DFT results

Hᵢ[0] in trigonal palladium silicide (Pd₂Si) (P31m, trigonal) (supercell size: 27 atoms) was studied in DFT-PBE, where its DOS within ~0.4 eV of EF equals 0.152 states/eV per atom.
Within DFT-PBE, a neutral Ge vacancy (site 5 of 9) in Ge9Sn (R3m) (30-atom cell) is found to have a DOS within ~0.4 eV of EF of 0.229 states/eV per atom.
Y substituting for Zr in a sheet of ZrSeTe (8.33% Y) was studied in DFT-PBEsol, where its DOS within ~0.4 eV of EF equals 0.209 states/eV per atom.
Cd2Zn3Te5 (I-4m2) was studied in SevenNet-l3i5 (machine-learned potential), where its G_VRH equals 16.00 GPa, its isotropic Young's modulus in the Voigt–Reuss–Hill (VRH) scheme equals 42.35 GPa, its C11 equals 66.25 GPa, its C12 equals 19.36 GPa, its C13 equals 33.96 GPa and its C33 equals 53.08 GPa.
The (100) surface of WP2 (Cmc21) (9.5 Å film) was studied in DFT-r2SCAN, where its work function φ equals 4.87 eV.
Within DFT-PBEsol, cubic ordered Sn₀.₈₇₅Ge₀.₁₂₅ (P-43m, cubic) is found to have a cell volume per atom of 33.5 Å³/atom.
Within DFT-PBE, trigonal NaLi₂Ga₃S₃Se₃ (P31m, trigonal) is found to have a crystal density of 4.171 g/cm³, a ⟨dNN⟩ of 2.594 Å, a unit-cell edge length a of 6.394 Å, a lattice parameter c of 6.512 Å, an average distance from Li to its 8 nearest neighbors of 2.911 Å and an average distance from Na to its 8 nearest neighbors of 2.938 Å.
The (11-20) surface of In3P2Sb (P3m1) (4.4 Å film) was studied in DFT-PBE, where its ionisation energy equals 5.18 eV.
A (001) slab of tetragonal Ru₂Al₃ (I4/mmm, tetragonal) (21.4 Å thick film) was studied in optB86b-vdW, where its work function φ equals 3.41 eV.
Within SevenNet-l3i5+D3(BJ) (machine-learned potential), triclinic ordered Sn₀.₂₅Ge₀.₅Si₀.₂₅O₂ (P-1, triclinic) is found to have a G_VRH of 129.0 GPa, an isotropic Young's modulus in the Voigt–Reuss–Hill (VRH) scheme of 323.8 GPa, an ω_max(Γ) of the simulation cell of 820.5 1/cm and an energy of mixing ΔE_mix (reference states: Ge₃SiO₈ and Sn₃SiO₈, both in space group C2/m) of 29.27 meV per atom.
A neutral Ru interstitial in Ru (Fm-3m) (27-atom cell) was studied in DFT-PBEsol, where its DOS within ~0.4 eV of EF equals 0.947 states/eV per atom.
V_{Mg}[0] (site 7 of 7) in orthorhombic Mg₁₄HfSn (Amm2, orthorhombic) (32-atom host supercell, chemical potentials taken from the elemental phases) was studied in DFT-PBE, where its formation energy equals 1.06 eV.
A (010) slab of orthorhombic ordered InBr₀.₅I₀.₅ (Amm2, orthorhombic) (11.6 Å thick film) was studied in DFT-PBE, where its electron affinity equals 3.59 eV.
Within PBEsol+D3(BJ), V_{Ga}[0] in tetragonal silver thiogallate (32-atom host supercell, chemical potentials taken from the elemental phases) (remark: doubtful: it includes the strain energy of another functional's geometry) is found to have a formation energy of 4.65 eV.
Fe2NiAl3 (P-3m1) was studied in WC (remark: doubtful: it includes the strain energy of another functional's geometry), where its energy of mixing ΔE_mix (reference states: FeAl and NiAl, both in space group Pm-3m) equals -24.55 meV per atom.
An isolated sheet of orthorhombic LuLaTe₆ (Amm2, orthorhombic) (1-layer) was studied in PBE+D3(BJ), where its ⟨dNN⟩ equals 3.110 Å, its thickness t measured between outermost atomic centres equals 9.185 Å and its unit-cell edge length a equals 4.326 Å.
The (10-10) surface of CuAl3 (P-3m1) (9.7 Å film) was studied in DFT-PBEsol, where its DOS within ~0.2 eV of EF equals 0.316 states/eV per atom.
As_{Se} in trigonal ordered WS₁.₇₅Se₀.₂₅ (P3m1, trigonal) (site fraction 1/4) was studied in PBE+D3(BJ), where its unit-cell edge length a equals 3.170 Å, its lattice parameter c equals 24.36 Å, its average bond length at the dopant site (3 nearest neighbors) equals 2.554 Å and its relative change in volume per atom equals -0.305 %.
trigonal TiPt₂Se₆ (P-3m1, trigonal) was studied in GFN1-xTB (tight binding), where its DOS within ~0.4 eV of EF equals 0.854 states/eV per atom.
Measurements on WTe2 (Pmn21) find a formation enthalpy of -0.131 eV/atom (single crystal, 298.15 K, fluorine combustion calorimetry). Within rVV10, WTe2 (Pmn21) (remark: doubtful: it includes the strain energy of another functional's geometry) is found to have a formation energy from the elements of 0.05 eV/atom.
orthorhombic ScTiB₄ (Immm, orthorhombic) was studied in DFT-PBE, where its computed energy gap equals 0.00 eV.
A (010) slab of ferroelectric sodium nitrite (8.1 Å thick film) was studied in DFT-r2SCAN, where its electron affinity equals 4.40 eV.
Within DFT-PBE, In_{Si} in zinc silicate phase II (site fraction 1/4) is found to have a total magnetic moment per cell of 0.999 μB and a maximum local spin moment of 0.118 μB.
In experiments on Ba2Ge (Pnma), a = 8.38, b = 5.48, c = 10.04 Å (diffraction, on the paper's own axes). orthorhombic Ba₂Ge (Pnma, orthorhombic) was studied in DFT-PBE, where its unit-cell edge length a equals 8.572 Å, its b-axis length equals 5.463 Å, its lattice parameter c equals 10.22 Å, its crystal density equals 4.822 g/cm³, its ⟨dNN⟩ equals 3.364 Å and its min. internuclear distance equals 3.348 Å.
An isolated sheet of monoclinic CdSnCl₄ (C2/m, monoclinic) (1-layer) was studied in HSE06@PBE, where its computed lowest direct bandgap equals 4.396 eV.
Experimentally, MgGeN2 (Pna21) has a band gap of 4.28 eV (film, optical transmittance). C substituting for N in MgGeN2 (R-3m) (1 in 14) was studied in DFT-HSE06, where its computed widest DOS gap near the Fermi level EF equals 2.164 eV, its total magnetic moment per cell equals 1 μB and its maximum local spin moment equals 0.360 μB.
Within PBE0@PBE, an isolated sheet of orthorhombic ordered GeTe₀.₅Se₀.₅ (Pmc2₁, orthorhombic) (3 layers thick) is found to have a computed lowest direct bandgap of 1.377 eV.
A (11-20) slab of hexagonal Ca₄Sb₂Se (P-6m2, hexagonal) (12.4 Å thick film) was studied in DFT-PBE, where its electron affinity equals 2.74 eV.
Within DFT-r2SCAN, Ta_{Mo} (next to 6 Mo and 2 Ti) in orthorhombic Ti₂Mo₅ (Fmmm, orthorhombic) (x_Ta = 5%) is found to have a DOS within ~0.4 eV of EF of 0.846 states/eV per atom.
trigonal GeSSe (P3m1, trigonal) was studied in PBE+D3 (remark: doubtful: the gap is so narrow that the bands may be crossed or inverted), where its computed lowest direct bandgap equals 0.722 eV.
As_{Rh}[0] in alpha-Rh₂As (supercell size: 24 atoms) was studied in DFT-r2SCAN, where its DOS within ~0.4 eV of EF equals 0.319 states/eV per atom.
The (11-20) surface of AlNbN2 (R-3m) (4.3 Å film) was studied in DFT (LDA) (remark: doubtful: it includes the strain energy of another functional's geometry), where its γ_surf equals 3.19 J/m².